Simulation summary

DFT-LDA gives Sc2Cu2Sn (space group P4/mbm) a volume of 16.7 Å³/atom.
r2SCAN+D3(BJ) gives Hf2Sn3S2Se8 (space group P3m1) (+1.5% biaxial strain in the (0001) plane) a volume of 25.7 Å³/atom.
DFT (PBEsol) predicts that rock-salt LaS (space group Fm-3m) has a volume of 24.5 Å³/atom. Measurements on it find a volume of 25.08 Å³/atom (diffraction).
SevenNet-0 (machine-learned potential) predicts that Mn3HgS2Se2 (space group R3m, #160) has a volume of 25.5 Å³/atom.
MS2 gives TaNbWMo (space group F-43m, #216) (uniaxial [001] strain of +0.75%) a volume of 16.6 Å³/atom.
GFN1-xTB (tight binding) gives InAl3PAs3 (space group Pmm2, #25) (uniaxial [001] strain of -1.6%) a volume of 22.7 Å³/atom.
DFT (PBEsol) gives InBi (space group P2/m) (P2/m order with 42% unlike pairs) a volume of 29.2 Å³/atom. Measurements on InBi (P4/nmm) find a volume of 29.88 Å³/atom (diffraction).
PET-OMat-S (machine-learned potential) gives chromium diboride (CrB2) (space group R-3m, #166) a volume of 7.9 Å³/atom. Measurements on CrB2 (P6/mmm) find a volume of 7.82 Å³/atom (diffraction).
mBEEF gives La3GeN2 (space group I4/mmm) a volume of 23.6 Å³/atom.
r2SCAN meta-GGA predicts that YLa2O4Cl (space group P4/mmm, #123) has a volume of 18.2 Å³/atom.
PET-OMat-S (machine-learned potential) gives beta-diniobium carbide (P = 3 GPa) a volume of 14.1 Å³/atom.
rVV10 gives C2N2Se (space group Cmce, #64) (P = 6 GPa) a volume of 15.9 Å³/atom. Experiment gives C2N2Se (Pbca) at ambient pressure a volume of 18.94 Å³/atom (200 K, diffraction).
PET-OMat-S (machine-learned potential) predicts that Hf6Ga2C (space group P4/mmm, #123) has a volume of 18.7 Å³/atom.
r2SCAN meta-GGA predicts that BaIn4GeSi2 (space group P4/mmm, #123) has a volume of 26.1 Å³/atom.
r2SCAN+rVV10 predicts that C18H12N4 (space group P-1) (at 1.5 GPa) has a volume of 9.5 Å³/atom. As measured, C18H12N4 (P-1) at ambient pressure has a volume of 11.19 Å³/atom (295 K, diffraction).
PET-OMAD-S (machine-learned potential) gives Sr4Mg4SnGe3 (space group Pm, #6) a volume of 26.0 Å³/atom.
MEAM (force field) predicts that PtNi4 (space group I4/m) (+0.8% biaxial strain in the (001) plane) has a volume of 11.8 Å³/atom.
HSE06+D3 predicts that tetradymite (Bi2Te2S) has a volume of 31.4 Å³/atom. When it is measured, the volume is 32.48 Å³/atom (diffraction).
SCAN gives tungsten carbide (WC) (space group P6_3/mmc, #194) a volume of 10.4 Å³/atom. When WC (P-6m2) is measured, the volume is 10.38 Å³/atom (300 K, diffraction).
MACE-MPA-0 (machine-learned potential) predicts that Ag4C4N4Te3S (space group Pm, #6) ((001)-plane biaxial strain: +1.5%) has a volume of 26.1 Å³/atom.
DFT (PBEsol) predicts that zinc-blende cadmium sulfide has a volume of 24.7 Å³/atom. When it is measured, the volume is 24.81 Å³/atom (diffraction).
DFT (PBEsol) predicts that Ba2UMnS6 (space group Fm-3m, #225) (uniaxial [110] strain of +0.5%) has a volume of 23.8 Å³/atom.
r2SCAN meta-GGA gives Cu3AgO4 (space group Fmmm, #69) a volume of 11.7 Å³/atom.
SevenNet-l3i5 (machine-learned potential) gives MgK2SnS4 (space group P-42m, #111) a volume of 31.3 Å³/atom.